DFT results

| crystal | space group | system | theory | remark | result | expt. |
|---|---|---|---|---|---|---|
| La2GeSiO7 | Cm | - | SevenNet-l3i5 (machine-learned potential) | - | shear modulus (Hill average) 33.51 GPa; Young's modulus (Hill average) 91.04 GPa; Poisson's ratio (Hill average) 0.358; longitudinal speed of sound in a polycrystal 5.652 km/s; transverse speed of sound in a polycrystal 2.656 km/s; elastic Debye temperature 356.3 K | - |
| PbGeF8 | C2/m, no. 12 | - | PBE+D3(BJ) | - | shear modulus (Hill average) 27.45 GPa; Young's modulus (Hill average) 65.05 GPa; Poisson's ratio (Hill average) 0.185 | - |
| AlCNi3 | Pm-3m, no. 221 | - | MACE-MPA-0 (machine-learned potential) | - | shear modulus (Hill average) 67.19 GPa; Young's modulus (Hill average) 179.8 GPa; elastic constant C11 333.6 GPa; elastic constant C12 110.9 GPa; elastic constant C44 47.33 GPa; Poisson's ratio (Hill average) 0.338 | - |
| 2H-gallium(III) arsenide | - | - | MACE-MPA-0 (machine-learned potential) | - | shear modulus (Hill average) 31.75 GPa; Young's modulus (Hill average) 82.06 GPa; elastic constant C11 110.8 GPa; elastic constant C12 50.30 GPa; elastic constant C13 32.55 GPa; elastic constant C33 140.6 GPa | GaAs (F-43m): Young's modulus 116 GPa; GaAs (phase not stated): shear modulus 46.6 GPa (isotropic average) |
| tungsten mononitride | P63mc, no. 186 | - | SevenNet-l3i5 (machine-learned potential) | - | shear modulus (Hill average) 73.54 GPa; Young's modulus (Hill average) 203.6 GPa; elastic constant C11 379.3 GPa; elastic constant C12 204.8 GPa; elastic constant C13 209.5 GPa; elastic constant C33 733.9 GPa | WN (phase not stated): Young's modulus 390 GPa (single crystal) |
| Cu3CS | Pmmm, no. 47 | - | PET-OMAD-S (machine-learned potential) | - | shear modulus (Hill average) 28.91 GPa; Young's modulus (Hill average) 80.11 GPa | - |
| B2Al3P2As3 | Imm2 | - | PET-MAD-S 1.6 (machine-learned potential) | - | shear modulus (Hill average) 61.98 GPa; Young's modulus (Hill average) 151.6 GPa; Poisson's ratio (Hill average) 0.223; Vickers hardness (empirical estimate) 9.360 GPa; longitudinal speed of sound in a polycrystal 6.981 km/s; transverse speed of sound in a polycrystal 4.168 km/s | - |
| manganese metasilicate | R-3, no. 148 | - | SevenNet-0 (machine-learned potential) | - | shear modulus (Hill average) 68.13 GPa; Young's modulus (Hill average) 181.4 GPa; elastic constant C11 363.9 GPa; elastic constant C12 163.4 GPa; elastic constant C13 90.33 GPa; elastic constant C33 251.1 GPa | - |
| MoW2Si6 | C2/m, no. 12 | - | PET-OMat-S (machine-learned potential) | - | shear modulus (Hill average) 160.5 GPa; Young's modulus (Hill average) 384.2 GPa | - |
| Fe4Pt5Ni7 | P-4m2 | - | EAM (force field) | - | shear modulus (Hill average) 54.38 GPa; Young's modulus (Hill average) 149.1 GPa; elastic constant C11 226.0 GPa; elastic constant C12 174.1 GPa; elastic constant C13 175.6 GPa; elastic constant C33 225.6 GPa | - |
| Y2PTe2Se | P-3m1, no. 164 | - | MACE-MPA-0 (machine-learned potential) | - | shear modulus (Hill average) 26.79 GPa; Young's modulus (Hill average) 70.46 GPa; elastic constant C11 90.49 GPa; elastic constant C12 37.21 GPa; elastic constant C13 55.90 GPa; elastic constant C33 101.2 GPa | - |
| Pd3Ni | Pm-3m, no. 221 | on the lattice of Al3Ni | EAM (force field) | - | shear modulus (Hill average) 23.31 GPa; Young's modulus (Hill average) 65.43 GPa; elastic constant C11 130.9 GPa; elastic constant C12 104.1 GPa; elastic constant C44 33.80 GPa; Poisson's ratio (Hill average) 0.404 | - |
| SnZrMg4O8 | F-43m, no. 216 | - | rigid-ion Morse (force field) | - | shear modulus (Hill average) 33.04 GPa; Young's modulus (Hill average) 92.25 GPa; elastic constant C11 155.9 GPa; elastic constant C12 143.7 GPa; elastic constant C44 83.21 GPa; Poisson's ratio (Hill average) 0.396 | - |
| Hg3S2Te | I-4m2, no. 119 | - | PET-OMAD-S (machine-learned potential) | - | shear modulus (Hill average) 11.08 GPa; Young's modulus (Hill average) 30.98 GPa; elastic constant C11 74.51 GPa; elastic constant C12 32.17 GPa; elastic constant C13 46.36 GPa; elastic constant C33 57.10 GPa | - |
| ZnCu2Ga | P4/mmm, no. 123 | - | SevenNet-l3i5 (machine-learned potential) | - | shear modulus (Hill average) 14.23 GPa; Young's modulus (Hill average) 40.94 GPa; elastic constant C11 143.5 GPa; elastic constant C12 96.74 GPa; elastic constant C13 104.3 GPa; elastic constant C33 112.8 GPa | - |
| Hg3S2Se | I-4m2, no. 119 | - | PBEsol | doubtful | shear modulus (Hill average) 14.30 GPa; Young's modulus (Hill average) 39.59 GPa; elastic constant C11 83.15 GPa; elastic constant C12 36.47 GPa; elastic constant C13 51.54 GPa; elastic constant C33 66.88 GPa | - |
| CrVB7C | Pm, no. 6 | - | MACE-MPA-0 (machine-learned potential) | - | shear modulus (Hill average) 202.1 GPa; Young's modulus (Hill average) 493.7 GPa | - |
| cadmium telluride | - | - | bond-order (force field) | - | shear modulus (Hill average) 15.75 GPa; Young's modulus (Hill average) 41.38 GPa; elastic constant C11 51.97 GPa; elastic constant C12 29.48 GPa; elastic constant C44 19.74 GPa; Poisson's ratio (Hill average) 0.314 | shear modulus 14.2 GPa, Young's modulus 35.9 GPa (ceramic, 298 K, hot pressed), C11 53.8 GPa (single crystal, 300 K), C12 36.8 GPa (298 K), C44 19.9 GPa (cubic, single crystal), Poisson's ratio 0.41 (zincblende) |
| TiZrC2 | Pmmn, no. 59 | - | PET-OMat-S (machine-learned potential) | - | shear modulus (Hill average) 154.7 GPa; Young's modulus (Hill average) 377.1 GPa | - |
| NiPt2CoGe4 | Pm, no. 6 | - | SevenNet-l3i5 (machine-learned potential) | - | shear modulus (Hill average) 34.87 GPa; Young's modulus (Hill average) 96.84 GPa; Poisson's ratio (Hill average) 0.389; longitudinal speed of sound in a polycrystal 4.171 km/s; transverse speed of sound in a polycrystal 1.781 km/s; elastic Debye temperature 242.6 K | - |
| ZnLi6S4 | P63mc, no. 186 | - | PET-OMAD-S (machine-learned potential) | - | shear modulus (Hill average) 12.90 GPa; Young's modulus (Hill average) 34.91 GPa; elastic constant C11 56.85 GPa; elastic constant C12 42.06 GPa; elastic constant C13 20.35 GPa; elastic constant C33 77.30 GPa | - |
| PrLaAl2Si2 | Imm2 | - | PET-OMat-S (machine-learned potential) | - | shear modulus (Hill average) 53.45 GPa; Young's modulus (Hill average) 131.2 GPa; Poisson's ratio (Hill average) 0.227; longitudinal speed of sound in a polycrystal 5.621 km/s; transverse speed of sound in a polycrystal 3.341 km/s; elastic Debye temperature 389.9 K | - |
| MoCrO6 | P4/mmm, no. 123 | - | CHGNet 0.3.0 (machine-learned potential) | - | shear modulus (Hill average) 73.37 GPa; Young's modulus (Hill average) 189.5 GPa; elastic constant C11 252.1 GPa; elastic constant C12 181.6 GPa; elastic constant C13 28.10 GPa; elastic constant C33 383.2 GPa | - |
| NiAg6Co5 | P3m1, no. 156 | - | PET-OMat-S (machine-learned potential) | - | shear modulus (Hill average) 40.58 GPa; Young's modulus (Hill average) 109.7 GPa; elastic constant C11 198.8 GPa; elastic constant C12 110.2 GPa; elastic constant C13 75.97 GPa; elastic constant C33 194.4 GPa | - |
| In2AgLiS4 | I-4, no. 82 | on the lattice of LiAgIn2Se4 | PET-OMAD-S (machine-learned potential) | - | shear modulus (Hill average) 17.92 GPa; Young's modulus (Hill average) 42.88 GPa; elastic constant C11 37.65 GPa; elastic constant C12 12.92 GPa; elastic constant C13 16.93 GPa; elastic constant C33 44.78 GPa | - |
| β-germanium(IV) nitride | - | - | PBE | - | shear modulus (Hill average) 78.82 GPa; Young's modulus (Hill average) 205.5 GPa; elastic constant C11 281.2 GPa; elastic constant C12 143.5 GPa; elastic constant C13 84.08 GPa | Ge3N4 (γ, spinel, Fd-3m): shear modulus 141 GPa (nanoindentation) |
| Ga2InScO6 | P3m1, no. 156 | - | SevenNet-0 (machine-learned potential) | - | shear modulus (Hill average) 47.89 GPa; Young's modulus (Hill average) 131.0 GPa; elastic constant C11 236.2 GPa; elastic constant C12 177.5 GPa; elastic constant C13 100.3 GPa; elastic constant C33 258.6 GPa | - |
| TiHfCuP3 | Pmm2, no. 25 | - | PET-OMat-S (machine-learned potential) | - | shear modulus (Hill average) 27.05 GPa; Young's modulus (Hill average) 75.49 GPa; Poisson's ratio (Hill average) 0.395; longitudinal speed of sound in a polycrystal 4.794 km/s; transverse speed of sound in a polycrystal 1.995 km/s; elastic Debye temperature 269.0 K | - |
| germanium oxide | R32, no. 155 | - | LDA | - | shear modulus (Hill average) 21.08 GPa; Young's modulus (Hill average) 55.22 GPa; elastic constant C11 60.30 GPa; elastic constant C12 21.42 GPa; elastic constant C13 44.05 GPa | GeO2 (amorphous, glass): Young's modulus 43.3 GPa; GeO2 (amorphous, vitreous): shear modulus 18.1 GPa (298 K) |
| SnGe2O6 | C2, no. 5 | - | MACE-MPA-0 (machine-learned potential) | - | shear modulus (Hill average) 16.67 GPa; Young's modulus (Hill average) 41.19 GPa; Poisson's ratio (Hill average) 0.235; longitudinal speed of sound in a polycrystal 3.376 km/s; transverse speed of sound in a polycrystal 1.986 km/s; elastic Debye temperature 261.6 K | - |
| L12 Au3Cu | - | - | PET-OMat-S (machine-learned potential) | - | shear modulus (Hill average) 23.56 GPa; Young's modulus (Hill average) 66.87 GPa; elastic constant C11 157.6 GPa; elastic constant C12 128.5 GPa; elastic constant C44 32.52 GPa; Poisson's ratio (Hill average) 0.419 | - |
| BiNa3O4 | I-42m, no. 121 | - | r2SCAN | - | shear modulus (Hill average) 13.83 GPa; Young's modulus (Hill average) 37.70 GPa; elastic constant C11 52.85 GPa; elastic constant C12 42.18 GPa; elastic constant C13 41.97 GPa | - |